DFT results

* MgHfOs$_{2}$C$_{4}$ (#99): DFT-PBE a-axis lattice constant 3.648 Å, c-axis lattice parameter 7.330 Å, calculated density 10.75 g/cc, average nearest-neighbor distance 1.775 Å
* TiO$_{2}$(B): r2SCAN0 calculated band-gap energy 5.58 eV [experiment: band gap = 3.0 eV (TiO2 (B), n-type)]
* WMoSe$_{3}$Te, 2D slab, uniaxially strained by +1.5% along a shortest lattice vector, transverse dimensions unchanged: DFT-PBE (remark: doubtful) E$_{vac}$ − E$_{VBM}$ 5.27 eV
* CdMg4O5 (I-4m2), -2.4% biaxial strain in the (001) plane, other dimensions held: DFT-PBEsol E(ε) − E(0) 12.40 meV per atom, average in-plane stress (tensile positive) -6.532 GPa
* fluorite CdF$_{2}$ (#225): DFT-r2SCAN volume per atom 13.0 A^3/atom [experiment: volume = 13.03 Å³/atom (diffraction)]
* ordered PtIn$_{1.5}$Ga$_{0.5}$ (#115): revPBE density of states N(E) averaged over approximately E$_{F}$ ± 0.2 eV 0.427 states/eV per atom
* TlNaF$_{2}$ (#166): DFT-PBEsol (remark: without LO-TO splitting) maximum zone-center phonon frequency (no LO-TO splitting) 291 cm⁻¹
* orthorhombic InS: PW91 (remark: doubtful: it relaxed to a cell whose proportions differ from the given one's by over 8%) calculated minimum direct energy gap 1.697 eV [experiment: smallest direct gap = 2.58 eV (orthorhombic, single crystal, 10 K, optical absorption)]